Simulation summary

VSnAs2Cl2 [P2/m], at 0.5 GPa by rVV10 -> a 5.596 angstrom, unit-cell parameter b 3.292 angstrom, cell length c 7.792 angstrom, density 4.791 g cm⁻³, average nearest-neighbor distance 2.478 angstrom, smallest first-neighbour distance of arsenic 2.438 angstrom
ZrSn₃S₈ [C2/m, no. 12], uniaxial strain ∥ [010]: +0.5% by optB88-vdW -> mean atomic volume 23.5 Å³/atom
Ga₆Se₇ [P2₁/m, no. 11] by DFT-PBEsol -> density 5.861 g cm⁻³, average nearest-neighbor distance 2.537 angstrom, a 8.786 angstrom, unit-cell parameter b 3.826 angstrom, cell length c 16.61 angstrom, β (conventional cell) 99.80 degrees
ZrMo₂ReS₈ [P3m1, no. 156], (0001) biaxial strain, ε = +2.4% by GFN1-xTB (tight binding) (remark: doubtful: it relaxed to a cell whose proportions differ from the given one's by over 8%) -> density of states within about 0.4 eV of the Fermi energy 0.280 states/eV per atom, energy difference ΔE with respect to the unstrained lattice 11.87 meV/atom, ⟨σ_∥⟩ (tension positive) 4.146 GPa
TaNiSi₄ [R3̄m, no. 166] by MACE-MPA-0 (machine-learned potential) (remark: without LO-TO splitting) -> highest phonon wavenumber at q = 0 (without LO–TO splitting) 381 cm⁻¹
alpha-aluminum fluoride [R3̄c, no. 167], shear strain of +0.75% between the [11̄00] and [112̄0] directions by DFT-PBEsol -> calculated lowest direct bandgap 7.778 eV [measured: unstrained AlF3 (R-3c): band gap = 11.0 eV (approximate value)]
bismuth chloride (BiCl₃), two-dimensional crystal, uniaxial strain of +1.6% in the sheet plane, transverse to the shortest primitive vector, no Poisson relaxation by DFT-HSE06 -> calculated energy gap 4.24 eV
tetragonal lead titanate [P4mm, no. 99], uniaxial strain ∥ [001]: +1.6% by PET-OMat-S (machine-learned potential) -> mean atomic volume 14.2 Å³/atom [measured: unstrained PbTiO3 (P4mm): volume = 12.66 Å³/atom (90 K, diffraction)]
8H-zinc sulfide [P6₃mc, no. 186], at 6 GPa by DFT-PBEsol -> mean atomic volume 18.0 Å³/atom [measured: ZnS (8-layer polytype, P63mc) at ambient pressure: volume = 19.71 Å³/atom (diffraction)]
Hf3Zr3CN5 [Cm] by PET-MAD-S 1.6 (machine-learned potential) -> lowest q = 0 optical phonon frequency ν_opt (minus sign if imaginary) 128.4 cm⁻¹
willemite-II silicon nitride [I4̄3d, no. 220], uniaxial strain ∥ [001]: +2.4% by DFT-PBEsol (remark: doubtful: the k-points may have missed a band edge, or a crossing of bands) -> electron band mass 0.80 mₑ [measured: Si3N4 (amorphous): electron mass = 0.5 m_e (film, approximate value)]
ordered LiTa₀.₅Nb₀.₅O₃ [P4/m, no. 83] by DFT (LDA) -> calculated energy gap 1.97 eV
Si₃C₅ [P4̄3m, no. 215] by GW (G0W0@PBEsol) -> calculated lowest direct bandgap 2.206 eV
ε-iron monosilicide by GW (G0W0@PBE) (remark: doubtful: the step to a band edge, which was taken from another method's bands, may not hold here) -> calculated energy gap 0.22 eV [measured: band gap = 0.06 eV (electrical transport)]
CeMg [Pm3̄m, no. 221], uniaxial strain ∥ [001]: +2.4% by PW91 (remark: doubtful) -> density of states within about 0.2 eV of the Fermi energy 3.491 states/eV per atom
SnGe₂Se₃ [I4/mmm, no. 139] by SevenNet-l3i5 (machine-learned potential) -> mean atomic volume 24.6 Å³/atom
Mg5S2Se3 [I-4m2] by PET-OMat-S (machine-learned potential) -> mean atomic volume 25.4 Å³/atom
ZnMnO3 [I4/mcm] by DFT-HSE06 -> net magnetization 0.00 μ_B/atom
ordered In₀.₇₅Ga₀.₂₅Se₀.₇₅S₀.₂₅ [P3m1, no. 156], (0001) biaxial strain, ε = -1.5% by PBE+D3(BJ) -> mean atomic volume 26.7 Å³/atom
Sn₃MoSe₄Te₄ [P3m1, no. 156] by rev-vdW-DF2 -> mean atomic volume 26.9 Å³/atom
Ba₂SnTiO₆ [P4/mmm, no. 123], at 8 GPa by DFT-PBE -> a 4.052 angstrom, cell length c 8.068 angstrom, density 6.734 g cm⁻³, average nearest-neighbor distance 2.159 angstrom, smallest first-neighbour distance of oxygen 1.942 angstrom, maximum first-shell O–neighbour separation r_max 2.092 angstrom
ordered Ga₀.₂Sc₀.₈N [I4/m, no. 87] by HSE03 -> calculated energy gap 1.42 eV
B₅NP₂As₂ [R3m, no. 160] by DFT-PBEsol -> mean atomic volume 11.3 Å³/atom
titanium dioxide-II, (100) biaxial strain, ε_∥ = +1.5%, ε_⊥ = 0 by GFN1-xTB (tight binding) -> hole effective mass (harmonic mean over directions) 1.189 mₑ, energy difference ΔE with respect to the unstrained lattice 4.589 meV/atom, ⟨σ_∥⟩ (tension positive) 5.153 GPa [measured: unstrained TiO2 (anatase, I41/amd): hole mass = 0.8 m_e (298 K)]